reedmergnerite (BNaO$_8$Si$_3$) | B3LYP | unit cell dimension a 6.858 Å | unit-cell parameter b 7.277 Å | c-axis lattice parameter 7.502 Å | unit cell angle ∠(b, c) 115.01 ° | angle between the a and c axes 100.82 ° | angle between the a and b axes 106.95 °; vs measured: a = 7.839, b = 12.373, c = 6.807 Å (triclinic feldspar, B ordered in T1o, single crystal, 300 K, C-1 setting, single-crystal X-ray diffraction, on the paper's own axes)
pyrope (Al$_2$Mg$_3$O$_{12}$Si$_3$) | r²SCAN+D4 | unit cell dimension a 11.420 Å; vs measured: a = 11.459 Å (pyrope, synthetic end member)